Simulation summary

Calculations on K₂CrO₄ [Pnma] with optB86b-vdW yield a volume of 16.4 Å³ per atom. In experiments on it, the volume is 16.84 Å³/atom (diffraction).
Calculations on K₃Ta₂AsSe₁₁ [Cc] with revPBE yield a volume of 33.3 Å³ per atom. When it is measured, the volume is 27.78 Å³/atom (diffraction).
Calculations on Ba₂ZrS₄ [I4/mmm] with r2SCAN+D3 yield a volume of 27.6 Å³ per atom.
Calculations on OsO₄ [C2/c] with HSE06 hybrid DFT yield a volume of 20.9 Å³ per atom. In experiments on OsO4 (C2), the volume is 16.43 Å³/atom (diffraction).
With rev-vdW-DF2, we obtain for AuCl3 [P21/c] a volume of 26.3 Å³ per atom. As measured, it has a volume of 26.81 Å³/atom (diffraction).
With SCAN, we obtain for Sc5Ge3 [P63/mcm] a volume of 19.9 Å³ per atom.
Calculations on hexagonal ErSi₂ with AM05 yield a volume of 18.0 Å³ per atom.
With LAK, we obtain for Cu3Au-type ScPt₃ a volume of 16.4 Å³ per atom. When it is measured, the volume is 15.45 Å³/atom (diffraction).